Calculated properties

formula, space group, case, method, calculated minimum vertical band gap [eV], experimental value
ordered AlP0.5Sb0.5, "P3m1, trigonal", -, RPBE+D3, 0.372, -
SnGeSb4Te8, C2/m, "sheet, 1 layer", vdW-DF-cx, 0.836, -
Sc2Se2Te, "R3m, rhombohedral", -, HSE06 hybrid DFT, 1.899, -
SnSSe, P3m1, "sheet, 2 layers", HSE06 hybrid DFT, 2.022, -
orthorhombic tridymite (SiO2), "C2221, orthorhombic", -, DFT (PBEsol), 5.631, "SiO2 (P42/mnm): optical gap = 8.75 eV (single crystal, 290 K, optical absorption threshold)"
hexagonal ZnTe, "P63mc, hexagonal", -, PBE0@PBE, 2.665, "ZnTe (P63mc): band gap = 2.3 eV (nanostructure, micro-photoluminescence of single nanowires at room temperature)"
BiYO3, "P3m1, trigonal", -, DFT (PBEsol), 2.340, "BiYO3 (defective fluorite-type cubic, Fm-3m): smallest direct gap = 3.6 eV (film, spectroscopic ellipsometry and optical transmission)"
Bi2OSe2 (100) surface, "P4/nmm, tetragonal", 8.1 Å thick film, HSE06@PBE, 1.462, -